Crystal & Symmetry & Case & observed & Method & Remark & Result \\
\hline
AgAlS2 & P-4m2 & - & AgAlS2 (P3m1): volume = 18.14 Å³/atom (diffraction) & r2SCAN+D3(BJ)-ATM & - & V/N 21 Å3/atom \\
LaOsH$_{6}$ & No. 166 & same cell size and shape as ThOsH$_{6}$ & - & PBEsol & - & net magnetic moment μ 0.1 Bohr magnetons per atom \\
Ge$_{2}$S$_{3}$ & No. 148 & +2% strain applied along the [0001] axis & - & r2SCAN+rVV10 & - & calculated minimum direct band gap 0.711 eV \\
BaCaOTe & No. 186 & - & - & SevenNet-0 (machine-learned potential) & - & K$_{0}$ 38 GPa \\
Sr2CoCu & R3m & - & - & LDA & - & near-Fermi-level density of states (DOS, window half-width ≈ 0.2 eV) 0.751 states/eV per atom; avg. Fermi velocity v$_{F}$ 2.205 10⁵ m/s; largest local magnetic moment (spin contribution) 0.000 μB \\
CoPdAgIn & Pmmm & +3% shear strain between [001] and [010] & - & CHGNet 0.3.0 (machine-learned potential) & doubtful: it relaxed to a cell whose proportions differ from the given one's by over 8% & lowest q = 0 optical phonon frequency ν$_{opt}$ (minus sign if imaginary) 90.82 cm-1 \\
Ti2ZrC & P63/mmc & - & - & PET-OMAD-S (machine-learned potential) & - & lowest q = 0 optical phonon frequency ν$_{opt}$ (minus sign if imaginary) 42.51 cm-1 \\
Sc$_{2}$N & No. 166 & - & - & LDA (VWN) & - & near-Fermi-level density of states (DOS, window half-width ≈ 0.2 eV) 0.890 states/eV per atom \\
Sr$_{2}$Ru$_{4}$Si$_{3}$Ge & No. 38 & external pressure of 10 GPa & - & MACE-MPA-0 (machine-learned potential) & without LO-TO splitting & highest phonon wavenumber at q = 0 (without LO–TO splitting) 366 cm-1 \\
Mg4NiCu & I422 & - & - & PET-OMat-S (machine-learned potential) & - & K$_{0}$ 57 GPa \\
Li$_{3}$TaS$_{4}$ & No. 215 & - & - & LDA & - & hole effective mass m$_{h}$* harmonically averaged over directions 1.826 m_0 \\
Hg$_{2}$Te$_{2}$SeS$_{3}$ & No. 8 & - & - & r2SCAN+D4 & doubtful: it includes the strain energy of another functional's geometry & HgTeSe$_{2}$–HgTeS$_{2}$ mixing energy (C2/m endmembers as reference) 4.170 meV/atom \\